Computed values

Within HSE06, AlCoHf₄ [I422] is found to have an average volume per atom of 19.0 Å³/atom.
Within optB88-vdW, Rb2AgRhH6 [P-3m1] (-3% biaxial strain in the (0001) plane) is found to have an average volume per atom of 15.4 Å³/atom.
Within SCAN+rVV10, Ga₃AlAg₆Sr₂ [P-6m2] is found to have an average volume per atom of 20.2 Å³/atom.
In experiments on WS2 (R3m), the volume is 17.74 Å³/atom (diffraction). 3R-WS2 [R3m] was studied in GFN1-xTB (tight binding) (remark: doubtful: it relaxed to a cell whose proportions differ from the given one's by over 8%), where its average volume per atom equals 17.0 Å³/atom.